| formula | symmetry | system | theory | remark | result | experiment |
|---|---|---|---|---|---|---|
| monoclinic MgSn3Zn2O6 | Pm | neutral O vacancy (next to 3 Sn and 1 Zn), 24-atom cell | PBE+D3(BJ) | - | total magnetic moment per cell 0.098 μB; highest spin magnetic moment among all atomic sites 0.015 μB | - |
| (010)-oriented monoclinic ordered Sn0.25Ge0.75Se0.5Te0.5 surface | Cm | 6.2 Å film | DFT-LDA | - | E_vac − E_CBM 4.31 eV | - |
| (11-20)-oriented trigonal ordered Mg0.5Cd0.5S surface | P3m1 | 12.2 Å film | HSE06@PBE | - | ionization potential (IP) 6.90 eV | - |
| Sn2GeSe6 | C2/m | sheet, 3 layers | PBE+D3(BJ) | - | E_vac − E_CBM 5.48 eV | - |
| tetragonal TaNiAl2 | I-4m2 | - | PET-OMat-S (machine-learned potential) | - | mean atomic volume 14.7 Å^3/atom | - |
| modified-fluorite ruthenium(IV) oxide | - | neutral Ru vacancy, 24-atom cell, O-rich | GGA-PBE | doubtful: it includes the strain energy of another functional's geometry | defect formation enthalpy ΔH_f 0.88 eV | - |
| chalcopyrite copper gallium selenide | - | - | GGA-PBEsol | - | mean atomic volume 21.7 Å^3/atom | volume = 21.76 Å³/atom (293 K, diffraction) |
| tetragonal AgTe2Se | I4/mmm | - | MACE-MPA-0 (machine-learned potential) | - | K_0 50 GPa | - |
| monoclinic BiTaSe4 | P2/m | - | DFT-LDA | - | DOS within ~0.2 eV of E_F 0.178 states/eV per atom | - |
| GaAlB4N6 | P3m1 | - | HSE06@PBE | - | calculated largest eigenvalue gap in the neighborhood of the Fermi level 4.507 eV; calculated electronic gap between occupied and empty levels 4.507 eV | - |
| Mn2NiO3 | P-3m1 | - | GGA-PBEsol | - | DOS within ~0.2 eV of E_F 1.037 states/eV per atom; spin polarisation in the vicinity of the Fermi level -30.89 %; highest spin magnetic moment among all atomic sites 3.766 μB | - |
| Li3AgCl3Br | I4mm | (100) surface, 12.9 Å film | GGA-PBEsol | - | ionization potential (IP) 5.79 eV | - |
| (11-20)-oriented rhombohedral ordered Cs0.5Na0.5F surface | R-3m | 5.7 Å film | GGA-PBEsol | - | surface energy σ 0.32 J/m2 | - |
| β-zirconium nitride bromide | - | - | PBE+D3(BJ) | - | m_h* (harmonic average over directions) 0.872 m_0 | - |
| tetragonal ordered Hf0.25Zr0.5Ti0.25O2 | I-4 | neutral O vacancy (3-fold site), 24-atom cell | HSEsol | - | calculated largest eigenvalue gap in the neighborhood of the Fermi level 2.993 eV; calculated electronic gap between occupied and empty levels 1.438 eV | - |
| monoclinic In3GaSbN3 | Pm | - | r²SCAN | doubtful: it includes the strain energy of another functional's geometry | heat of formation 0.04 eV atom⁻¹ | - |
| (110)-oriented orthorhombic MnCoPdNi surface | Pmm2 | 6.3 Å film | BLYP | - | E_vac − E_F 4.21 eV | - |
| Mo2GeSi3 | Amm2 | - | PET-MAD-S 1.6 (machine-learned potential) | without LO-TO splitting | highest optical phonon frequency at Γ 397 cm-1 | - |
| monoclinic ordered TiSi0.5Ge0.5 | P2/m | Ga incorporated on the Ge sublattice, under +1.5% of biaxial strain in the (001) plane (on the ordered crystal's own axes), 1 in 6 | PET-OMAD-S (machine-learned potential) | - | substitution energy E_sub 0.01 eV | - |
| (11-20)-oriented tr3-calcium disilicide surface | - | 7.6 Å film | r²SCAN | - | surface energy σ 1.20 J/m2 | - |
| vacancy-ordered double perovskite potassium hexabromoplatinate | Fm-3m | Te incorporated on the Br sublattice, 1 in 24 | DFT-LDA | doubtful | substitution energy E_sub 1.61 eV | - |
| Fe2CoPd | P4/mmm | (110) surface, 3.8 Å film | PET-OMat-S (machine-learned potential) | - | surface energy σ 1.97 J/m2 | - |
| trigonal SrAl2Si2 | P-3m1 | Zn incorporated on the Al sublattice, 1 in 12 | DFT-LDA | - | DOS within ~0.4 eV of E_F 0.185 states/eV per atom | - |
| NiSi | - | (001) film, about 8 Å thick, with Co for the outermost Ni | GGA-PBEsol | - | E_vac − E_F 4.58 eV | - |
| (110)-oriented monoclinic NiCuSe2S2 surface | P2/m | 5.8 Å film | GGA-PBEsol | - | surface energy σ 0.26 J/m2 | - |
| Ga2NAs | - | (11-20) film, about 7 Å thick (on the ordered crystal's own axes), with P for the outermost As | GGA-PBEsol | - | calculated E_g 0.63 eV | - |
| (11-20)-oriented trigonal Cd2PI surface | P3m1 | 8.7 Å film | GGA-PBEsol | - | surface energy σ 0.25 J/m2 | - |
| CuP2 | P21/c | (001) surface, 13.7 Å film | GGA-PBEsol | - | surface energy σ 1.34 J/m2 | - |
| (010)-oriented orthorhombic ScGaAlN3 surface | Imm2 | 6.6 Å film | PET-OMat-S (machine-learned potential) | - | surface energy σ 0.92 J/m2 | - |
| hexagonal germanium carbide | P-6m2 | neutral C on the Ge site, 36-atom cell | GGA-PBEsol | - | mean radial displacement of the defect's first coordination shell (positive outward) -0.291 Å; largest displacement of a host atom 0.291 Å | - |
| tetra-auricupride (AuCu) | - | (110) slab, 8.2 Å film | r²SCAN | doubtful | DOS within ~0.2 eV of E_F 0.212 states/eV per atom | - |
| titania-II | - | - | DFT-LDA | - | mean atomic volume 9.9 Å^3/atom | TiO2 (P42/mnm): volume = 10.40 Å³/atom (diffraction) |